First-principles data

We ran GGA-PBEsol on HfSi2GeO8 in Cmm2, no. 35 and found that its low-frequency dielectric constant is 33.8.

We ran r2SCAN+D3(BJ) on Ca4Sr2TeSe2S3 in C2, no. 5 (remark: doubtful: it includes the strain energy of another functional's geometry) and found that its formation energy is -2.36 eV/atom.

We ran r²SCAN on K4Ta3NbO12 in Im-3m and found that its average ε∞ is 5.108, its zero-frequency electronic refractive index (directional average) is 2.260 and its ne − no is 0.000. When KTa0.75Nb0.25O3 (alloy, Pm-3m) is measured, the refractive index is 2.1735 (at 1539 nm).

When Zn4PbTe2Se3 in Cm, no. 8 is calculated with PET-MAD-S 1.6 (machine-learned potential), the cell volume per atom is 27.3 Å3/atom.

When intermetallic SrLaAuIn in F-43m, no. 216 is calculated with GGA-PBEsol, the elastic Debye temperature θD is 163.0 K.

We ran mTASK on FrCs4HBr4 in I4/m (+1.5% uniaxial strain along [100]) and found that its calculated VBM–CBM gap is 6.54 eV.

When beta-trisilicon tetranitride in P63/m, no. 176 (+1% biaxial strain in the (0001) plane) is calculated with r²SCAN (remark: without LO-TO splitting), the ω_max(Γ) is 1050 cm-1. In the lab, unstrained Si3N4 (P63/m) shows a highest zone-centre phonon of 1047 cm⁻¹ (Raman).

We ran r2SCAN+SOC on Y3GaAlSb5 in R3m and found that its electron band mass is 0.07 m_0.

When barium zinc oxide in P3121, no. 152 (-1% uniaxial strain along [1-100]) is calculated with Hartree-Fock, the strain energy is 0.591 meV per atom and the σ_uniaxial (tensile > 0) is -1.057 GPa.

When Heusler AlCo2Nb in Fm-3m, no. 225 is calculated with HSE03, the DOS within ~0.2 eV of EF is 0.277 states/eV per atom, the spin polarization near the Fermi level is -2.15 % and the maximum atom-resolved spin moment is 1.445 μB. Experiment gives it an ordered moment of 0.67 μB (for Co).

When silicon(IV) selenide in I-42d, no. 122 (+2.4% biaxial strain in the (001) plane) is calculated with GGA-PBEsol (remark: without LO-TO splitting), the ω_max(Γ) is 443 cm-1. In the lab, unstrained SiSe2 (bulk chain structure of edge-sharing tetrahedra, Ibam) shows a highest zone-centre phonon of 515 cm⁻¹ (Raman).

When the magnesium copper aluminum selenide Mg2CuAlSe4 in I-42m, no. 121 (+3% biaxial strain in the (100) plane) is calculated with SOGGA, the frequency of the lowest Γ-point optical mode (negative values denote imaginary frequencies) is 61.74 cm-1.

We ran HSE on PbCd2ZnSe4 in Pm and found that its unit cell dimension a is 7.437 Å, its lattice parameter b is 4.263 Å, its unit-cell edge length c is 7.363 Å, its volumetric mass density is 5.824 g cm⁻³, its mean NN distance is 2.595 Å and its ∠(a, c) of the conventional cell is 96.58 °.

We ran r²SCAN on the barium lanthanum tantalum oxide Ba2LaTaO6 in C2/m, no. 12 and found that its minimum distance from O to its nearest neighbors is 2.002 Å and its maximum first-shell bond length around oxygen is 2.003 Å.

We ran DD-RSH-CAM on the sodium indium aluminum selenide Na2InAlSe4 in I-4, no. 82 (on the lattice of Ag2InAlSe4) and found that its calculated direct gap Eg,dir is 4.094 eV.

When TaNi2Sn in Fm-3m is calculated with PBEsol+DMFT, the maximum long-time d-shell magnetic moment in the paramagnetic phase is 0.022 μB, the largest instantaneous d-shell magnetic moment is 0.978 μB and the QP mass enhancement is 1.122.